At the DFT-PBEsol level, Co7Pd4Ni5 in Pmm2 shows an enthalpy of formation of 0.1 eV/atom.
When HZn2BO4 (P21) is measured, the formation enthalpy is -3030 kJ/mol for Zn4B2H2O8 (powder, solution calorimetry in hydrochloric acid). According to DFT (r2SCAN), HZn2BO4 in P21 has an enthalpy of formation of -1.8 eV/atom.